Computed values

| Formula | Symmetry | Case | Functional | Remark | Electron affinity [eV] | measured |
|---|---|---|---|---|---|---|
| wurtzite MgTe (10-10) | - | 16.0 Å thick | DFT-LDA | - | 3.97 | - |
| ilmenite NiTiO3 (0001) | R-3, rhombohedral | 9.2 Å thick | r2SCAN meta-GGA | - | 3.84 | - |
| CdI2-type MgI2 | P-3m1, trigonal | sheet, number of layers: 2 | r2SCAN+D3(BJ) | - | 2.48 | - |
| GaTeCl | Pnnm, orthorhombic | sheet, number of layers: 3 | PBE+D3(BJ) | - | 4.33 | - |
| Sn4SeS7 | P3m1, trigonal | sheet, number of layers: 2 | PBE+D3 | doubtful | 5.30 | - |
| AgCu2Cl3 (100) | I-4m2, tetragonal | 5.7 Å thick | HSE06 hybrid DFT | - | 3.51 | - |
| InGa2As3 (100) | I-4m2, tetragonal | 4.2 Å thick | DFT (PBE) | - | 3.93 | - |
| CaF2 (111) | Fm-3m, cubic | 9.6 Å thick | HSE06@PBE | - | 1.20 | - |
| hexagonal GaN (10-10) | - | 8.4 Å thick | DFT (PBE) | - | 4.16 | electron affinity = 4.06 eV ((10-10) face, scanning tunnelling spectroscopy in vacuum) |
| SnO2 | - | (100) film, ~11 Å thick | HSE06 hybrid DFT | - | 6.16 | - |
| chalcopyrite CuGaSe2 (110) | - | 3.9 Å thick | DFT (PBEsol) | - | 3.73 | CuGaSe2 (I-42d): electron affinity = 4 eV |
| AlBN2 | - | sheet | rSCAN | - | 1.73 | - |
| BiSbTe3 | - | neutral bismuth-on-antimony antisite (Bi_Sb) in a sheet, 20-atom simulation cell | DFT-LDA | - | 4.49 | - |
| CaMgSi (010) | Pnma, orthorhombic | 4.4 Å thick | DFT (PBE) | - | 1.85 | - |
| CsCd4P3 (11-20) | R-3m, rhombohedral | 10.9 Å thick | PBE+D3(BJ) | - | 3.40 | - |
| Zn2SnO4 (010) | Pbam, orthorhombic | 14.6 Å thick | r2SCAN meta-GGA | - | 4.43 | Zn2SnO4 (Fd-3m): electron affinity = 4.1 eV |
| hexagonal Na3Bi (0001) | P63/mmc, hexagonal | 19.2 Å thick | DFT-LDA | - | 2.95 | - |
| zinc blende GaP (110) | F-43m, cubic | 5.8 Å thick | DFT (PBE) | - | 4.89 | electron affinity = 3.45 eV (single crystal, (110) face, cleaved surface, approximate preliminary value, photoemission) |
| wurtzite CuCl | P63mc | (10-10) surface, 6.6 Å film | DFT (PBEsol) | - | 4.08 | - |
| BiSb3SeTe5 | Cm, monoclinic | sheet, 1-layer | PBE+D3(BJ) | doubtful | 4.21 | - |
| layered hexagonal AlN (0001) | - | 10.5 Å thick | HSE06@PBE | - | 1.73 | AlN (wurtzite, P63mc): electron affinity = 1.9 eV (298 K) |
| GeSiO4 (010) | Cmmm, orthorhombic | 12.3 Å thick | PBE0@PBE | - | 4.54 | - |
| AgAlCl4 | C2/m, monoclinic | sheet, number of layers: 4 | HSE06@PBE | - | 3.16 | - |
| Bi2Te2S | - | sheet | DFT-LDA | - | 4.87 | - |